formula & space group & case & method & remark & result & experiment \\
\hline
hexagonal Au1 Sc1 Sn1 (10-10) & P6$_3$mc & film 11.8 angstroms in thickness & HSE06 hybrid DFT & - & WF 4.59 eV & - \\
tetragonal La2 Sb1 & P4/nmm & - & rev-vdW-DF2 & doubtful: it includes the strain energy of another functional's geometry & ΔH$_f$ -0.88 eV/atom & La2 Sb1 (I4/mmm): formation enthalpy -293.8 kJ/mol (300 K, direct-reaction isoperibol calorimetry) \\
B19 TiPt (110) & Pmma & film 8.2 angstroms in thickness & r2SCAN meta-GGA & - & D(E) averaged from about 0.2 eV below to about 0.2 eV above E$_F$ 0.743 states/eV per atom & - \\
Sc3TiCo16Au4 & P-43m & - & SevenNet-0 (machine-learned potential) & - & G$_{VRH}$ 42.12 GPa; Hill Young's modulus E$_H$ 116.6 GPa; frequency of the highest optical mode at Γ in the computed cell 307.7 cm-1; TiCo$_4$Au–ScCo$_4$Au mixing energy (F-43m endmembers as reference) 0.832 meV/atom; ν$_{VRH}$ 0.384; longitudinal wave speed c$_L$ in a polycrystal 4.752 km/s & - \\